First-principles data

Within HSE06, corrected for spin-orbit coupling, Cs2In2O16Te6 (P-1, #2) is found to have a calculated least direct gap of 4.47 eV.
Within vdW-DF2, rhombohedral boron carbide is found to have a volume of 7.6 Å³ per atom.
Within vdW-DF2, CdI2-type cobalt dibromide (remark: in its own antiferromagnetic order) is found to have a net magnetic moment of 0.00 μB per atom.
As measured, AlO(OH) (Pnma) has a shear modulus of 117.2 GPa (by Brillouin spectroscopy, on a single crystal). diaspore (aluminum oxide hydroxide) (Pnma, #62) was studied in AM05, where its isotropic shear modulus equals 120 GPa, its isotropic Young's modulus equals 286 GPa, its isotropic Poisson's ratio equals 0.195, its elastic constant C11 equals 338 GPa, its elastic constant C12 equals 91.0 GPa and its elastic constant C13 equals 77.9 GPa.
Within DFT (r2SCAN), phosphorus pentaselenide (P2Se5) (P21/c, #14) is found to have a calculated band gap of 1.51 eV.
When LuMnO3 (P63cm) is measured, the volume is 11.96 Å³/atom (293 K, diffraction). Within DFT (PBEsol), LuMnO3 (P63cm) is found to have a volume of 11.6 Å³ per atom.
K3SbS4 (Cmc21) was studied in DFT (r2SCAN) (remark: the highest polar mode's), where its TO phonon at Γ equals 374 cm⁻¹.
Measurements on SiP2O7 (P21/c) find a volume of 11.01 Å³/atom (diffraction). SiP2O7 (Pa-3) was studied in SCAN, where its volume equals 11.2 Å³ per atom.
CInTi2 MAX phase was studied in r²SCAN+rVV10 (remark: the same as without the splitting, since it is a metal in r²SCAN+rVV10), where its highest phonon at Γ with LO-TO splitting equals 639 cm⁻¹.
Experiment gives InBr3 (C2/m) a formation enthalpy of -97.2 kcal/mol (298 K). indium(III) bromide (InBr3) (C2/m, #12) was studied in hybrid DFT (HSE06), where its formation energy equals -0.97 eV per atom.
Experiment gives NiO (Fm-3m) a zone-centre LO phonon of 580 cm⁻¹. rock-salt nickel monoxide was studied in HSE06+D3 (remark: D3 may have made this false), where its highest phonon at Γ with LO-TO splitting equals 600 cm⁻¹ and its LO phonon at Γ equals 600 cm⁻¹.
K3Cr2P3S12 (P21/c) was studied in vdW-DF2, where its formation energy equals -0.78 eV per atom.